First-principles data

zinc-blende indium nitride, ε<sub>biax</sub> = -4.5% in the (110) plane / PBEsol+D3(BJ) / cell volume per atom 14.4 Å3/atom; vs observed: unstrained InN (P63mc): volume 15.39 Å³/atom (diffraction)